First-principles data

Within LDA, defect chalcopyrite HgGa<sub>2</sub>Se<sub>4</sub> (+1.5% uniaxial strain along [001]) is found to have a reciprocal of the direction-averaged inverse hole effective mass of 0.199 m_0. ordered In<sub>0.5</sub>Ga<sub>0.5</sub>P (P3m1) (-1.6% biaxial strain in the (0001) plane) was studied in PBEsol (remark: without LO-TO splitting), where its highest phonon wavenumber at q = 0 (without LO–TO splitting) equals 359 cm-1. Measurements on unstrained In0.5Ga0.5P (alloy, F-43m) find a highest zone-centre phonon of 372 cm⁻¹ (infrared transmission). Within PBEsol, the sodium silver chloride NaAgCl<sub>2</sub> (R-3m) is found to have a total energy with respect to the P3m1-ordered phase of 2.460 meV/atom. Within PBE+D3, Sn<sub>2</sub>Si<sub>2</sub>CGe<sub>3</sub> (Pm) is found to have an average volume per atom of 22 Å³/atom. CsTiSSe (Pmm2) was studied in SevenNet-0 (machine-learned potential), where its average volume per atom equals 33 Å³/atom. Pt10HgPbSi2 (Pmmm) ((100) biaxial strain, ε∥ = -1.5%, ε⊥ = 0) was studied in PBEsol, where its mean nearest-neighbor separation equals 2.519 Å, its shortest Pt–neighbor distance in the first coordination shell equals 2.404 Å and its distance from platinum to the furthest atom in its first coordination sphere equals 2.896 Å. ordered Sc<sub>0.5</sub>Al<sub>0.5</sub>N (R-3m) was studied in PBE, where its average volume per atom equals 10 Å³/atom. C36 NbCo<sub>2</sub> (P6<sub>3</sub>/mmc) was studied in MACE-MPA-0 (machine-learned potential), where its average volume per atom equals 13 Å³/atom. When NbCo2 (Fd-3m) is measured, the volume is 12.95 Å³/atom (diffraction). the potassium vanadium hydride KVH<sub>3</sub> (Pm-3m) was studied in PBE, where its magnetic moment equals 0.0 Bohr magnetons per atom. CoAuAl<sub>3</sub> intermetallic (P3m1) (+1% uniaxial strain along [0001]) was studied in LDA, where its N(E) within ~0.2 eV of E<sub>F</sub> equals 0.226 states/eV per atom, its strain energy equals 1.077 meV/atom and its σ<sub>uniaxial</sub> (tensile > 0) equals 2.393 GPa. A 2D slab of copper tin oxide CuSnO<sub>2</sub> was studied in PBEsol, where its N(E) within ~0.2 eV of E<sub>F</sub> equals 0.219 states/eV per atom. Within revPBE, the tantalum chromium silicide TaCr<sub>3</sub>Si<sub>4</sub> (R3) (+1% uniaxial strain along [0001]) is found to have an average volume per atom of 13 Å³/atom. Within rev-vdW-DF2, Ga<sub>2</sub>PBr (P-6m2) is found to have a reciprocal of the direction-averaged inverse hole effective mass of 0.838 m_0. PtPdF8 (C2) (-1% uniaxial strain along [100]) was studied in PBE (remark: doubtful), where its reciprocal of the direction-averaged inverse hole effective mass equals 3.447 m_0. Within PBEsol, Fe<sub>2</sub>PtNi<sub>9</sub> intermetallic (P4/mmm) (+2% biaxial strain in the (001) plane) is found to have an ε<sub>⊥</sub> (normal to the (001) plane) of -2.377 %. Within PET-OMAD-S (machine-learned potential), the hafnium tantalum carbide Hf<sub>2</sub>TaC<sub>3</sub> (Immm) is found to have an average volume per atom of 12 Å³/atom.